Formula & Space group & Case & Functional & Remark & Result & lab value \\
\hline
SC16 GaAs & Pa-3 & - & DFT-LDA & - & volume 20.4 Å3/atom & GaAs (F-43m): volume = 22.59 Å³/atom (diffraction) \\
Cu2GaBS4 & I-42m & - & r²SCAN & - & direction-averaged hole mass m_h (harmonic mean) 0.461 mₑ & - \\
orthorhombic Al₃PAs₂ & Imm2, no. 44 & - & r²SCAN & - & direction-averaged hole mass m_h (harmonic mean) 0.299 mₑ; Hill-averaged shear modulus G_H 47.48 GPa; VRH Young's modulus 119.2 GPa; Poisson's ratio from the Hill-averaged bulk and shear moduli 0.255; Vickers hardness predicted by an empirical model 7.169 GPa & - \\
MnRu3Ga2 & P-3m1 & - & r²SCAN+SOC & - & magnetic moment per atom 0.40 μB/atom & - \\
orthorhombic BaCaCdSe₃ & Cmcm, no. 63 & - & DFT-LDA & - & direction-averaged hole mass m_h (harmonic mean) 0.444 mₑ & - \\
rhombohedral InGeTe₂ & R3̄m, no. 166 & (0001) plane strained biaxially by +1.5% & HSE & - & calculated energy gap 0.00 eV & - \\
rhombohedral Ir₄P₄Te₃S & R3, no. 146 & (0001) plane strained biaxially by +1.5% & MACE-MPA-0 (machine-learned potential) & - & strain energy 7.064 meV/atom; mean in-plane normal stress in the tension-positive convention 4.020 GPa & - \\
rhombohedral Ba₂LaRuO₆ & R3̄, no. 148 & ε_[112̄0] = -1%, uniaxial & HSE & not the ground state; without LO-TO splitting & highest-frequency Γ mode without LO–TO splitting 760 cm^-1 & - \\
HfRh2Pt & P4/mmm & on the lattice of HfRh2Ni & HSE12 & without LO-TO splitting & highest-frequency Γ mode without LO–TO splitting 258 cm^-1 & - \\
orthorhombic B₂PSb & Pmc2₁, no. 26 & - & AFQMC & - & E_coh per atom 4.595 eV atom⁻¹ & - \\
trigonal CsK₂ScP₂O₈ & P3̄m1, no. 164 & - & HSE & - & calculated energy gap 6.19 eV & - \\
trigonal Cd₂Zn₄S₃Se₃ & P3m1, no. 156 & - & PET-OMAD-S (machine-learned potential) & without LO-TO splitting & highest-frequency Γ mode without LO–TO splitting 320 cm^-1 & - \\
monoclinic AgGaP₂Se₄S₂ & C2, no. 5 & - & rVV10 & - & volume 23.6 Å3/atom & - \\
AgTlSe2 & C2/m & - & r²SCAN & - & N(E) within ~0.4 eV of E_F 0.498 states/eV per atom & - \\
orthorhombic Nb₂AsP & Pmc2₁, no. 26 & - & PET-OMAD-S (machine-learned potential) & - & volume 16.7 Å3/atom & - \\
tetragonal LaIrSiO & P4/nmm, no. 129 & - & HSEsol & doubtful & calculated lowest direct bandgap 0.813 eV & - \\